Crystal	Space group	System	Theory	Remark	Result	experiment
tetragonal BaCaTi2O6	I-42m, No. 121	+3.6% biaxial strain in the (100) plane	PBEsol	-	average volume per atom 12.4 A^3/atom	-
TaInPBr	-	two-dimensional structure, on the lattice of TaInPI	rSCAN	doubtful	work function 3.90 eV	-
monoclinic AlInGa4P4As2	Cm, No. 8	-2% biaxial strain in the (100) plane	r²SCAN	doubtful	me* 0.36 m_e	-
lanarkite-type dilead molybdate	-	+2% uniaxial strain along [010]	r²SCAN	-	unit-cell parameter a 14.13 Å; b lattice parameter 5.937 Å; lattice parameter c 7.342 Å; ρ 6.949 g/cm^3; mean distance to the closest neighbouring atom 1.979 Å; shortest center-to-vertex distance in the O coordination polyhedron 1.768 Å	Pb2MoO5 (C2/m): a = 14.217, b = 5.787, c = 7.329 Å (powder X-ray diffraction, on the paper's own axes); unstrained Pb2MoO5 (C2/m): density = 7.1 g/cm³ (single crystal)
gold	-	-	PBE+D3(BJ)	-	c44 37.99 GPa; VRH Poisson's ratio 0.425; longitudinal wave velocity of the polycrystalline aggregate 3.232 km s⁻¹; transverse elastic wave velocity in the polycrystal 1.169 km s⁻¹; Debye temperature derived from elastic moduli 152.2 K	C44 = 42.4 GPa (cubic, single crystal, 298 K, adiabatic), Poisson's ratio = 0.42, longitudinal speed of sound = 3240 m/s (293 K, hard-drawn), transverse speed of sound = 1.194 km/s, Debye temperature = 165 K (compiled low-temperature limit)
monoclinic CaVGeO5	C2/c, No. 15	-	r²SCAN	-	net magnetic moment μ 0.12 μB/atom	-
tetragonal WHfO4	I-4m2, No. 119	at 5 GPa	PBEsol	-	unit-cell parameter a 3.993 Å; lattice parameter c 8.965 Å; ρ 9.907 g/cm^3; mean distance to the closest neighbouring atom 2.001 Å; average distance from the Hf site to its 6 nearest neighbors 2.063 Å	-
hexagonal In3V3N8	P-6, No. 174	-	LDA	doubtful: it includes the strain energy of another functional's geometry	ΔEf -0.65 eV atom⁻¹	-
TlSe	Fm-3m	-	r²SCAN	-	average volume per atom 27.2 A^3/atom	TlSe (I4/mcm): volume = 28.02 Å³/atom (diffraction)
rhombohedral VMoN2	R-3m, No. 166	-	PBE	doubtful	Debye temperature derived from elastic moduli 570.7 K	-
monoclinic InGaAl6N8	C2/m, No. 12	-	MACE-MPA-0 (machine-learned potential)	-	ΔEf -0.82 eV atom⁻¹	-
trigonal AlBNSb	P3m1, No. 156	-	rev-vdW-DF2	doubtful	average electron speed at the Fermi level 9.095 10⁵ m/s	-
trigonal InB5N4P2	P3m1, No. 156	-	LDA	-	ΔEf -0.07 eV atom⁻¹	-
orthorhombic Zn5S3SeTe	Imm2, No. 44	-	PBEsol	-	ΔEf -0.67 eV atom⁻¹	-
rhombohedral In3AlP2Bi2	R3m, No. 160	-	SevenNet-l3i5 (machine-learned potential)	-	c44 11.69 GPa; VRH Poisson's ratio 0.367; longitudinal wave velocity of the polycrystalline aggregate 3.147 km s⁻¹; transverse elastic wave velocity in the polycrystal 1.442 km s⁻¹; Debye temperature derived from elastic moduli 153.7 K	-
SnGeSe2	R-3m	+1.8% shear strain between [11-20] and [1-100]	PBE	-	calculated electronic band gap 0.00 eV	-